Relaxed structures from a DFT study of vanadium (V, which isn't a vacancy) on Hf's site in HfO2 (Pca21)

They can include metastable forms and reference structures, such as a clean host or a free molecule. Learned potentials proposed many of the starting structures, and made any amorphous part.

A periodic cell (Hf31O64V, charge -2, net moment 3 μB), relaxed in DD-RSH-CAM with forces of up to 0.10 eV/Å left:
96
Lattice="10.4923 0 0 5.2462 -10.0601 0 5.2462 0 -10.1175" pbc="T T T"
Hf 15.888 -8.882 -10.114
Hf 13.27 -6.213 -10.115
Hf 18.575 -6.24 -10.11
Hf 15.916 -3.868 -10.101
Hf 10.649 -3.842 -10.112
Hf 13.294 -1.161 -10.108
V 10.783 -8.799 -9.935
O 14.517 -9.881 -8.864
O 19.725 -9.891 -8.857
O 11.877 -0.192 -8.867
O 11.908 -5.208 -8.847
O 17.153 -5.217 -8.843
O 14.534 -4.851 -8.842
O 9.285 -4.838 -8.846
O 6.673 -0.199 -8.808
O 16.453 -7.894 -8.311
O 8.571 -7.181 -8.28
O 13.837 -7.214 -8.325
O 5.957 -2.852 -8.313
O 11.21 -2.855 -8.315
O 8.584 -2.185 -8.315
O 13.836 -2.195 -8.303
O 11.224 -7.86 -8.105
Hf 12.929 -8.879 -7.569
Hf 18.216 -8.905 -7.622
Hf 10.318 -6.195 -7.554
Hf 15.577 -6.21 -7.586
Hf 7.694 -3.854 -7.583
Hf 12.951 -3.858 -7.573
Hf 10.311 -1.175 -7.602
Hf 5.077 -1.133 -7.621
O 11.719 -0.19 -6.351
O 9.09 -9.867 -6.324
O 14.337 -9.889 -6.338
O 6.442 -5.209 -6.316
O 11.7 -5.204 -6.305
O 14.323 -4.853 -6.315
O 9.061 -4.845 -6.305
O 6.457 -0.186 -6.301
O 7.175 -7.888 -5.802
O 15.034 -7.21 -5.8
O 7.16 -2.854 -5.786
O 12.41 -2.855 -5.776
O 4.539 -2.174 -5.787
O 9.791 -2.18 -5.804
O 12.448 -7.913 -5.706
O 9.797 -7.183 -5.735
Hf 15.926 -8.895 -5.077
Hf 8.05 -1.177 -5.052
Hf 13.3 -1.17 -5.056
Hf 10.671 -8.879 -5.045
Hf 8.035 -6.218 -5.033
Hf 13.303 -6.208 -5.029
Hf 5.418 -3.85 -5.039
Hf 10.661 -3.843 -5.029
O 9.294 -9.89 -3.799
O 14.547 -9.877 -3.827
O 6.693 -5.182 -3.793
O 11.921 -5.209 -3.786
O 9.305 -4.862 -3.783
O 14.547 -4.864 -3.78
O 6.672 -0.188 -3.783
O 11.906 -0.168 -3.829
O 5.961 -7.866 -3.305
O 5.954 -2.84 -3.255
O 3.33 -2.18 -3.261
O 8.595 -2.21 -3.306
O 11.188 -7.893 -3.24
O 8.58 -7.213 -3.247
O 13.82 -7.209 -3.248
O 11.203 -2.854 -3.245
Hf 7.651 -8.887 -2.487
Hf 12.95 -8.899 -2.511
Hf 5.068 -6.254 -2.456
Hf 10.321 -6.215 -2.516
Hf 12.944 -3.852 -2.507
Hf 7.702 -3.845 -2.519
Hf 5.069 -1.165 -2.515
Hf 10.325 -1.145 -2.485
O 14.19 -10.038 -1.378
O 9.073 -9.859 -1.264
O 6.443 -5.181 -1.26
O 11.7 -5.218 -1.267
O 9.065 -4.857 -1.262
O 3.826 -4.818 -1.255
O 1.269 -0.259 -1.311
O 6.395 -0.162 -1.261
O 7.181 -7.831 -0.774
O 12.4 -7.901 -0.714
O 4.502 -7.174 -0.74
O 9.799 -7.184 -0.713
O 1.918 -2.878 -0.704
O 7.141 -2.838 -0.737
O 4.517 -2.165 -0.727
O 9.781 -2.215 -0.721
Hf 2.746 -1.142 -0.006

A periodic cell (Hf31O64V, charge -3), relaxed in DD-RSH-CAM with forces of up to 0.15 eV/Å left:
96
Lattice="10.4923 0 0 5.2462 -10.0601 0 5.2462 0 -10.1175" pbc="T T T"
Hf 15.895 -3.876 -10.105
Hf 10.648 -3.813 -10.103
Hf 13.155 -6.296 -10.032
V 10.887 -8.383 -9.667
O 14.516 -9.868 -8.886
O 19.736 -9.832 -8.886
O 9.279 -4.821 -8.874
O 11.883 -0.169 -8.892
O 6.659 -0.12 -8.86
O 17.152 -5.205 -8.845
O 11.927 -5.111 -8.799
O 14.54 -4.844 -8.825
O 16.432 -7.881 -8.312
O 8.57 -7.167 -8.287
O 5.967 -2.823 -8.322
O 11.22 -2.813 -8.318
O 8.579 -2.162 -8.315
O 13.852 -2.154 -8.318
O 13.769 -7.172 -8.216
Hf 5.096 -1.083 -7.66
Hf 18.222 -8.895 -7.642
O 11.024 -8.145 -7.607
Hf 10.373 -6.236 -7.588
Hf 15.582 -6.189 -7.579
Hf 7.708 -3.846 -7.596
Hf 12.986 -3.82 -7.566
Hf 10.315 -1.157 -7.618
Hf 12.931 -8.897 -7.538
O 14.361 -9.887 -6.354
O 11.738 -0.188 -6.383
O 9.103 -9.866 -6.348
O 6.46 -5.206 -6.32
O 11.743 -5.232 -6.299
O 9.098 -4.846 -6.344
O 14.348 -4.826 -6.306
O 6.517 -0.271 -6.301
O 7.196 -7.885 -5.816
O 15.06 -7.182 -5.787
O 7.192 -2.886 -5.77
O 12.414 -2.856 -5.772
O 4.552 -2.169 -5.809
O 9.807 -2.18 -5.809
O 12.532 -7.963 -5.585
O 9.803 -7.116 -5.642
Hf 15.93 -8.892 -5.107
Hf 10.698 -8.85 -5.125
Hf 8.062 -1.184 -5.053
Hf 13.319 -1.166 -5.081
Hf 8.045 -6.204 -5.038
Hf 13.319 -6.193 -5.018
Hf 10.67 -3.865 -5.042
Hf 5.43 -3.837 -5.043
O 14.551 -9.875 -3.851
O 11.904 -0.162 -3.882
O 9.302 -9.88 -3.842
O 6.693 -5.181 -3.775
O 11.924 -5.199 -3.781
O 9.302 -4.854 -3.788
O 14.56 -4.859 -3.784
O 6.668 -0.186 -3.797
O 5.949 -7.874 -3.349
O 11.196 -2.85 -3.251
O 5.953 -2.83 -3.259
O 3.332 -2.174 -3.279
O 8.592 -2.214 -3.298
O 11.157 -7.897 -3.221
O 8.548 -7.199 -3.228
O 13.821 -7.182 -3.218
Hf 7.639 -8.912 -2.537
Hf 12.937 -8.885 -2.542
Hf 5.087 -6.256 -2.47
Hf 10.275 -6.224 -2.492
Hf 7.709 -3.849 -2.493
Hf 12.937 -3.84 -2.507
Hf 5.077 -1.141 -2.544
Hf 10.321 -1.137 -2.489
O 14.186 -10.03 -1.413
O 1.352 -0.343 -1.389
O 9.089 -9.828 -1.288
O 11.682 -5.227 -1.262
O 9.046 -4.853 -1.25
O 3.82 -4.822 -1.273
O 6.401 -0.155 -1.28
O 6.418 -5.171 -1.231
O 7.063 -7.836 -0.881
O 4.499 -7.188 -0.759
O 12.389 -7.882 -0.721
O 9.728 -7.194 -0.668
O 1.926 -2.901 -0.689
O 7.143 -2.811 -0.737
O 9.789 -2.2 -0.725
O 4.511 -2.148 -0.745
Hf 10.644 -8.877 -0.016
Hf 13.331 -6.214 -0.005
Hf 2.739 -1.123 -0.036
Hf 8.061 -1.127 -0.013

A periodic cell (Hf31O64V, charge -3, net moment 2 μB), relaxed in DD-RSH-CAM with forces of up to 0.19 eV/Å left:
96
Lattice="10.4923 0 0 5.2462 -10.0601 0 5.2462 0 -10.1175" pbc="T T T"
Hf 15.897 -8.868 -10.104
Hf 10.64 -3.882 -10.106
Hf 15.926 -3.881 -10.107
Hf 13.278 -1.171 -10.103
Hf 7.998 -1.137 -10.114
Hf 18.711 -6.262 -10.031
V 10.763 -8.771 -9.929
O 14.504 -9.854 -8.862
O 19.712 -9.868 -8.857
O 11.915 -5.167 -8.854
O 17.131 -5.222 -8.852
O 11.866 -0.194 -8.857
O 14.524 -4.832 -8.85
O 9.19 -4.661 -8.781
O 6.65 -0.187 -8.815
O 16.435 -7.904 -8.287
O 13.828 -7.187 -8.319
O 5.947 -2.839 -8.308
O 11.206 -2.835 -8.304
O 13.834 -2.168 -8.295
O 8.544 -2.111 -8.262
O 8.537 -7.17 -8.211
O 11.222 -7.869 -8.093
Hf 12.921 -8.867 -7.573
Hf 18.201 -8.917 -7.603
Hf 10.296 -6.168 -7.617
Hf 15.588 -6.19 -7.605
Hf 7.675 -3.833 -7.574
Hf 12.95 -3.832 -7.576
Hf 10.297 -1.166 -7.598
Hf 5.077 -1.112 -7.618
O 9.094 -9.862 -6.315
O 14.339 -9.868 -6.322
O 6.451 -5.194 -6.323
O 11.715 -5.183 -6.331
O 9.068 -4.831 -6.285
O 14.343 -4.824 -6.334
O 6.46 -0.18 -6.29
O 11.718 -0.184 -6.343
O 7.179 -7.885 -5.794
O 15.049 -7.187 -5.814
O 7.162 -2.833 -5.752
O 12.419 -2.843 -5.767
O 4.546 -2.163 -5.785
O 9.799 -2.163 -5.785
O 12.447 -7.895 -5.72
O 9.804 -7.184 -5.714
Hf 15.925 -8.881 -5.08
Hf 13.299 -6.183 -5.077
Hf 10.694 -8.858 -5.023
Hf 8.059 -6.219 -5.038
Hf 5.427 -3.837 -5.044
Hf 10.664 -3.846 -5.041
Hf 13.311 -1.165 -5.039
Hf 8.056 -1.15 -5.029
O 9.318 -9.891 -3.789
O 14.585 -9.875 -3.806
O 6.698 -5.169 -3.81
O 11.924 -5.202 -3.808
O 9.313 -4.852 -3.777
O 14.539 -4.839 -3.79
O 6.715 -0.153 -3.751
O 11.926 -0.156 -3.828
O 13.817 -7.199 -3.352
O 5.989 -7.854 -3.332
O 8.6 -2.212 -3.294
O 11.205 -7.879 -3.21
O 8.588 -7.207 -3.237
O 11.219 -2.85 -3.245
O 5.957 -2.833 -3.246
O 3.338 -2.173 -3.243
Hf 7.659 -8.882 -2.486
Hf 5.053 -6.26 -2.512
Hf 10.33 -6.198 -2.508
Hf 12.945 -3.86 -2.5
Hf 7.704 -3.849 -2.52
Hf 5.087 -1.155 -2.494
Hf 10.331 -1.155 -2.476
Hf 13.003 -8.828 -2.447
O 8.947 -0.009 -1.364
O 9.083 -9.849 -1.259
O 6.442 -5.224 -1.275
O 11.692 -5.179 -1.298
O 9.058 -4.853 -1.262
O 1.285 -0.267 -1.316
O 3.865 -4.845 -1.247
O 6.406 -0.157 -1.24
O 4.391 -7.383 -0.992
O 7.175 -7.84 -0.767
O 12.389 -7.883 -0.671
O 9.793 -7.175 -0.704
O 1.933 -2.874 -0.693
O 7.133 -2.853 -0.736
O 4.519 -2.165 -0.709
O 9.782 -2.222 -0.711
Hf 8.017 -6.205 -0.007
